{"formula": "SnSe₅", "sg": "C2/m", "xc": "HSE06 hybrid DFT", "computed VBM–CBM gap [eV]": 0.8}
{"formula": "NaB₃N", "sg": "P-3m1", "xc": "HSE06 hybrid DFT", "computed VBM–CBM gap [eV]": 2.3}
{"formula": "C15 SrIr₂", "xc": "r2SCAN meta-GGA", "magnetization M [μB/atom]": 0.2}
{"formula": "Be₇H₄Te₅", "sg": "P3", "xc": "r2SCAN+rVV10", "computed VBM–CBM gap [eV]": 2.5}
{"formula": "α-Ti₂Be₁₇", "xc": "r2SCAN meta-GGA", "shear elastic modulus [GPa]": 157, "modulus of elasticity [GPa]": 337}
{"formula": "β-HfB₂O₅", "xc": "HSE06 hybrid DFT", "computed minimum direct band gap [eV]": 6.43}
{"formula": "LiZrPd", "sg": "P4/nmm", "xc": "r2SCAN meta-GGA", "magnetization M [μB/atom]": 0.0}
{"formula": "Ag₆Re₂O₈TeSe", "sg": "P2₁", "xc": "r2SCAN meta-GGA", "density ρ [g/cm^3]": 6.33, "decomposition energy ΔEd (compound minus competing phases) [meV/atom]": 49, "cohesive energy of the solid [eV/atom]": 4.23}
{"formula": "RbGa₂Al₅O₂N₆", "sg": "Cmc2₁", "xc": "r2SCAN+rVV10", "shear elastic modulus [GPa]": 86, "modulus of elasticity [GPa]": 212}
{"formula": "patronite VS₄", "sg": "C2/c", "xc": "r2SCAN+rVV10", "bulk modulus B [GPa]": 22}
{"formula": "Cd₂SnGeP₄", "sg": "I-4", "case": "(102) surface", "xc": "r2SCAN meta-GGA", "surface energy γ [J/m^2]": 0.7}
{"formula": "CrNbN", "sg": "P4/nmm", "xc": "r2SCAN meta-GGA", "formation energy [eV/atom]": -0.8}
{"formula": "Ti₉C₈As₂", "sg": "P-3m1", "case": "rich: C", "xc": "r2SCAN meta-GGA", "surface energy of the most stable facet and termination in the C-rich limit [J/m^2]": 0.03, "work function of the most stable termination of the lowest-energy surface in the C-rich limit [eV]": 5.56}
{"formula": "Sc8N7", "sg": "Fm-3m", "xc": "r2SCAN meta-GGA", "shear elastic modulus [GPa]": 148, "modulus of elasticity [GPa]": 352}
{"formula": "BiRuS", "sg": "Pc", "case": "(010) surface", "xc": "r2SCAN meta-GGA", "surface energy γ [J/m^2]": 0.8}
{"formula": "Mg3ZnO4", "sg": "I-43m", "xc": "r2SCAN meta-GGA", "density ρ [g/cm^3]": 4.47, "decomposition energy ΔEd (compound minus competing phases) [meV/atom]": 24, "cohesive energy of the solid [eV/atom]": 4.86}
{"formula": "KAlW₂O₈", "sg": "P-3m1", "xc": "r2SCAN meta-GGA", "electron self-trapping energy [eV]": 1.00, "self-trapped electron level depth [eV]": 2.42, "W-centered electron polaron level depth [eV]": 2.42}
{"formula": "Ge₂NbF₉", "sg": "P-3c1", "case": "(10-10) surface", "xc": "r2SCAN+rVV10", "IP [eV]": 7.6}
{"formula": "rocksalt YN", "xc": "HSE06 hybrid DFT", "mean atomic volume [Å^3/atom]": 15, "expt.": "volume = 14.65 Å³/atom (diffraction)"}
{"formula": "CsRb(SH)(SeH)", "sg": "P2/c", "xc": "derived from HSE06, and from the study of self-trapping (r2SCAN+rVV10, with the carrier's self-interaction removed), with any spin-orbit correction", "computed separation of the self-trapped hole level from the CBM (any SOC correction included in the gap) [eV]": 2.66}
{"formula": "Y3W3Mo2O20", "sg": "C2/c", "xc": "r2SCAN+U", "remark": "the magnetic order is undecided", "maximum local magnetic moment [μ_B]": 0.23, "saturation magnetic polarisation Js [T]": 0.03, "magnitude of the spin polarization at the Fermi level [%]": 100, "energy by which FM order is favored over the best competing order [meV per magnetic atom]": 1}
{"formula": "cubic In₂Ge₂O₇", "xc": "HSE06 hybrid DFT", "computed VBM–CBM gap [eV]": 3.1, "expt.": "In2Ge2O7 (C2/m): band gap = 4.43 eV"}
{"formula": "CsLiCu₂Si₄O₁₂", "sg": "C2/m", "case": "(001) surface", "xc": "r2SCAN+U", "remark": "may be polar", "surface energy γ [J/m^2]": 0.7}
{"formula": "Mn₃Ge₂", "sg": "R-3m", "xc": "r2SCAN meta-GGA", "computed VBM–CBM gap [eV]": 0.0}
{"formula": "U₄Zr₅C₉", "sg": "C2/m", "xc": "r2SCAN meta-GGA", "magnetization M [μB/atom]": 0.0}
{"formula": "Pd₃Au₇", "sg": "C2/m", "xc": "r2SCAN meta-GGA", "density ρ [g/cm^3]": 16.90, "decomposition energy ΔEd (compound minus competing phases) [meV/atom]": 5, "cohesive energy of the solid [eV/atom]": 3.72, "density of states at the Fermi level [per eV per atom]": 0.29}
{"formula": "Cs₈(NO₂)(N₃)₇", "sg": "P4₂cm", "xc": "r2SCAN meta-GGA", "mean atomic volume [Å^3/atom]": 22}
{"formula": "HgBe₄Te₅", "sg": "I-4m2", "xc": "r2SCAN+rVV10", "mean atomic volume [Å^3/atom]": 25}
{"formula": "Li₂MgSiC₂", "sg": "I-42d", "xc": "r2SCAN meta-GGA", "magnetization M [μB/atom]": 0.0}
{"formula": "Rb₂MgBr₂Cl₂", "sg": "I4/mmm", "xc": "HSE06 hybrid DFT", "computed minimum direct band gap [eV]": 5.67}
{"formula": "Sr4HfTiGe2O12", "sg": "P3221", "xc": "r2SCAN meta-GGA", "shear elastic modulus [GPa]": 122, "modulus of elasticity [GPa]": 301}
{"formula": "Ni2CuGaAl2", "sg": "P-3m1", "xc": "r2SCAN meta-GGA", "bulk modulus B [GPa]": 164}